First-principles data

Cd6SSe3Te2 (C2/m) was studied in optB86b-vdW, where its calculated bandgap energy equals 0.0 eV.
Zr3GeO8 (Immm) (-1% uniaxial strain along [010]) was studied in WC, where its calculated bandgap energy equals 2.0 eV.
rutile SnO2 (P42/mnm) (+1% uniaxial strain along [001]) was studied in DFT (LDA), where its calculated bandgap energy equals 0.5 eV. In experiments on unstrained SnO2 (rutile, P42/mnm), the band gap is 3.6 eV (direct, low temperature).
Within HSEsol, an atomically thin sheet of Nb2HfMoS4Se4 is found to have a calculated bandgap energy of 0.5 eV.
LaFeO3 (Pm-3m) was studied in TPSS, where its calculated bandgap energy equals 0.0 eV.
ScGe2SbTe5 (P3m1) (+3% biaxial strain in the (0001) plane) was studied in DFT (LDA), where its calculated bandgap energy equals 0.3 eV.
Within DFT (LDA), PtCuSn2 (P-3m1) is found to have a calculated bandgap energy of 0.0 eV.
Within GW (G₀W₀@PBE), InTe (P6_3/mmc) (remark: doubtful: the step to a band edge, which was taken from another method's bands, may not hold here) is found to have a calculated bandgap energy of 0.7 eV. As measured, InTe (P63/mmc) has a band gap of 1.8 eV (film, 2 layers, scanning tunnelling spectroscopy).
Within DFT-PBE, Y2CuO4 (I4/mmm) is found to have a calculated bandgap energy of 0.0 eV.
Within DFT-PBE, Ni3Al2 (P4/mmm) (+1.5% biaxial strain in the (001) plane) is found to have a calculated bandgap energy of 0.0 eV.
Cu2Co3Ni3 (P4mm) was studied in SCAN, where its calculated bandgap energy equals 0.0 eV.
Within PW91, MgLu2S4 (Fd-3m) is found to have a calculated bandgap energy of 1.7 eV.
HfAsI (P3m1) (+2% biaxial strain in the (0001) plane, other dimensions held) was studied in GLLB-SC, where its calculated bandgap energy equals 2.1 eV.
In5AlP3As3 (P3m1) was studied in HSE06@PBE, where its calculated bandgap energy equals 1.0 eV.
Sb2Se3 (Pnma) (+2% biaxial strain in the (100) plane, other dimensions held) was studied in PBE0@PBE, where its calculated bandgap energy equals 1.9 eV. In experiments on unstrained Sb2Se3 (orthorhombic, Pnma), the band gap is 1.2 eV (0 K, approximate).
Within DFT-PBEsol, Cd5Se2Te3 (R3m) is found to have a calculated bandgap energy of 0.2 eV. In the lab, CdSe0.4Te0.6 (alloy) shows a band gap of 1.32 eV (minimum of gap versus composition).
Within HSE06@PBE, LaBiAl2O6 (I-42m) is found to have a calculated bandgap energy of 3.9 eV.
Pb3ZrTi2O9 (P4mm) (+2.4% uniaxial strain along [001], other dimensions held) was studied in DFT-PBE, where its calculated bandgap energy equals 1.9 eV.
Within DFT (LDA), a sheet of CdTeMoO6 is found to have a calculated bandgap energy of 3.2 eV.
Ba2SrTi3O9 (Cmmm) was studied in DFT-PBE, where its calculated bandgap energy equals 1.8 eV.
An atomically thin sheet of MgI2 was studied in DFT-r2SCAN, where its calculated bandgap energy equals 4.3 eV.
Si3N4 (Fd-3m) (on the lattice of Ge3N4) was studied in HSE06@PBE, where its calculated bandgap energy equals 4.0 eV. When unstrained Si3N4 (cubic spinel, Fd-3m) is measured, the band gap is 4.8 eV (powder, soft X-ray absorption and emission spectroscopy).
Within DFT-PBE, Cu4SnSiO8 (P2/m) is found to have a calculated bandgap energy of 0.0 eV.
An atomically thin sheet of CdNi2Br6 (+2% uniaxial strain in its plane, at right angles to a shortest lattice vector) was studied in DFT-HSE06, where its calculated bandgap energy equals 3.5 eV.
TiGeSe4 (P2/m) was studied in DFT (LDA), where its calculated bandgap energy equals 0.0 eV.
CeCu3GaAl (P2/m) was studied in DFT (LDA), where its calculated bandgap energy equals 0.0 eV.
Within DFT-PBE, MoH (P4_2/mmc) is found to have a calculated bandgap energy of 0.0 eV.
Mg2HgZn3Te6 (P3m1) was studied in DFT-PBEsol, where its calculated bandgap energy equals 0.5 eV.
Within r²SCAN+D4, AlB7N8 (Imm2) is found to have a calculated bandgap energy of 3.4 eV.
Within DFT-PBEsol, CuZn (P4/mmm) is found to have a calculated bandgap energy of 0.0 eV. In experiments on CuZn (Pm-3m), the band gap is 0 eV (metallic, no gap).
Within PBE0@PBE, Hf3ZrO8 (Amm2) (-0.8% biaxial strain in the (100) plane) is found to have a calculated bandgap energy of 7.1 eV.
Hf5CN4 (R-3m) (-1.2% biaxial strain in the (0001) plane) was studied in MS2, where its calculated bandgap energy equals 0.0 eV.